Relaxed structures from a DFT study of CdTe (F-43m) with Cl on 3.12% of the Te sites (4.5×10²⁰ cm⁻³); periodic array of neutral dopants, at the undoped r2SCAN+rVV10 lattice

They can include metastable forms, forms that only their symmetry keeps from distorting, and reference structures, such as a clean host or a free molecule. Many lattices were held, and may come from another functional.

A doped cell (32 Cd, 1 Cl and 31 Te atoms), relaxed in r2SCAN on the undoped crystal's lattice:
64
Lattice="13.0339 0 0 0 13.0339 0 0 0 13.0339" pbc="T T T"
Cd 3.266 3.265 0.016
Cd 9.778 9.776 0
Cd 13.032 13.03 0.016
Te 1.631 1.631 1.628
Te 8.149 1.632 1.628
Te 4.892 4.891 1.636
Te 11.407 4.891 1.62
Te 1.633 8.148 1.627
Te 8.148 8.148 1.629
Te 4.891 11.406 1.619
Te 11.406 11.405 1.637
Cd 3.268 0 3.242
Cd -0.001 3.267 3.241
Cd 9.787 0.014 3.267
Cd 6.511 3.25 3.266
Cd 3.25 6.509 3.267
Cd 9.779 6.52 3.257
Cd 0.015 9.787 3.266
Cd 6.519 9.778 3.257
Te 4.867 1.618 4.91
Te 11.429 1.65 4.908
Te 1.617 4.866 4.911
Te 8.141 4.891 4.885
Te 4.891 8.14 4.885
Te 11.406 8.158 4.885
Te 1.651 11.429 4.908
Te 8.157 11.406 4.885
Cd 0.001 0 6.513
Cd 3.253 3.251 6.526
Cd 9.76 3.266 6.511
Cd -0.001 6.536 6.509
Cd 6.511 6.511 6.526
Cd 3.266 9.761 6.512
Cd 9.788 9.788 6.526
Cd 6.535 13.032 6.51
Cl 1.628 1.628 8.148
Te 8.148 1.631 8.145
Te 11.429 4.869 8.126
Te 1.631 8.148 8.145
Te 8.149 8.149 8.144
Te 4.869 11.429 8.128
Te 4.867 4.867 8.159
Te 11.43 11.429 8.163
Cd 3.263 0.003 9.773
Cd 0 3.263 9.776
Cd 6.535 3.266 9.778
Cd 3.268 6.535 9.777
Cd 9.787 6.51 9.763
Cd 6.511 9.786 9.764
Cd 13.03 9.76 9.779
Cd 9.76 13.031 9.78
Te 4.869 1.649 11.381
Te 11.43 1.613 11.381
Te 1.65 4.868 11.381
Te 8.157 4.891 11.404
Te 11.406 8.139 11.405
Te 4.891 8.157 11.404
Te 1.614 11.43 11.379
Te 8.14 11.405 11.405
Cd 6.51 0.013 13.024
Cd 9.788 3.25 13.023
Cd 0.015 6.51 13.024
Cd 6.519 6.519 13.032
Cd 3.249 9.789 13.021
